{"formula": "ZrNiIn", "sg": "P6̄2c", "xc": "DFT (r2SCAN)", "net magnetic moment [μB/atom]": 0.0}
{"formula": "Ti₄Fe", "sg": "I4/m", "xc": "r²SCAN+rVV10", "width of the hyperbolic range of photon energy [eV]": 0.00, "chroma C*": 2, "lightness L*": 79, "redness a*": 2, "yellowness b*": 2, "least plasma energy over polarisations [eV]": 2.96}
{"formula": "ScBO₂Se", "sg": "Cmc2₁", "xc": "hybrid DFT (HSE06)", "calculated band gap [eV]": 2.5}
{"formula": "LiYMo₂O₈", "sg": "P1̄", "xc": "DFT (r2SCAN)", "volume [Å³/atom]": 13, "expt.": "volume = 13.00 Å³/atom (diffraction)"}
{"formula": "Mg₂V₄O₉", "sg": "C2/c", "xc": "DFT (r2SCAN)", "bulk modulus [GPa]": 190}
{"formula": "HfGeO₄", "sg": "I4₁/a", "xc": "Boltzmann equation in r²SCAN", "share of the lattice thermal conductivity that is tunnelling between modes at 300 K by the Boltzmann equation in r2SCAN [%]": 2.99, "ratio of the best direction's lattice thermal conductivity to the worst's at 300 K by the Boltzmann equation in r2SCAN": 1.42, "lattice thermal conductivity in its worst direction at 300 K by the Boltzmann equation in r2SCAN [W/(m K)]": 9.72, "mean width of the phonons, as a share of their frequency, in r2SCAN at 300 K [%]": 1.1, "mean lattice thermal conductivity in r2SCAN at 300 K [W/(m K)]": 12.46}
{"formula": "wurtzite GaAs", "sg": "P63mc", "xc": "r²SCAN with the gap of HSE06, with independent particles", "highest principal long-wave refractive index": 3.23, "energy of the single oscillator that stands for its dispersion [eV]": 4.2}
{"formula": "ReNi₂", "sg": "Immm", "xc": "DFT (r2SCAN)", "calculated band gap [eV]": 0.0}